First-principles data

(11-20)-oriented LiScTe2 surface (R3m, rhombohedral), t_film = 4.6 Å by HSE => ionization potential 6.13 eV
stishovite (SiO2) (P42/mnm), (100) surface, 6.3 Å film by GGA-PBE => ionization potential 8.73 eV; vs measured: SiO2 (amorphous): ionisation energy 9.4 eV
Au2SO4 (Fddd), sheet, 2 layers by HSE => ionization potential 6.33 eV
SnSSe (P3m1), sheet, 2 layers by r²SCAN+D3(BJ) => ionization potential 6.56 eV
(001)-oriented ordered Sc0.5Ga0.5N surface (Fd-3m, cubic), t_film = 10.9 Å by GGA-PBEsol => ionization potential 4.27 eV
ordered GeS0.5Se0.5 (P21/m, monoclinic), atomically thin sheet, 4-layer-thick film by revPBE => ionization potential 4.57 eV; vs measured: GeS0.5Se0.5 (alloy, Pnma): ionisation energy 5.6 eV (XPS)
(11-20)-oriented ordered HgS0.5Se0.5 surface (P3m1, trigonal), t_film = 8.5 Å by HSEsol => ionization potential 6.14 eV
(11-20)-oriented Cd2AsCl surface (P3m1, trigonal), t_film = 6.7 Å by GGA-PBEsol => ionization potential 5.31 eV
(10-10)-oriented InAlSe3 surface (R32, rhombohedral), t_film = 5.9 Å by GGA-PBE => ionization potential 5.60 eV
(10-10)-oriented wurtzite zinc selenide surface (P63mc, hexagonal), t_film = 14.0 Å by r²SCAN => ionization potential 5.94 eV; vs measured: ZnSe (F-43m): ionisation energy 6.76 eV
(100)-oriented tetragonal perovskite strontium hafnate surface, t_film = 8.6 Å by vdW-DF-C09 => ionization potential 5.83 eV
Al4TeSeS2, atomically thin sheet by r²SCAN (remark: doubtful) => ionization potential 5.67 eV
(0001)-oriented β-silicon nitride surface (P63/m, hexagonal), t_film = 7.3 Å by r²SCAN => ionization potential 6.00 eV
HfSn3Se8, atomically thin sheet by r²SCAN => ionization potential 6.30 eV
r-boron nitride (R3m, rhombohedral), atomically thin sheet, 2-layer-thick film by rev-vdW-DF2 (remark: doubtful) => ionization potential 5.90 eV
(0001)-oriented 4H-germanium surface (P63/mmc, hexagonal), H-capped slab of thickness 13.3 Å by rSCAN => ionization potential 4.50 eV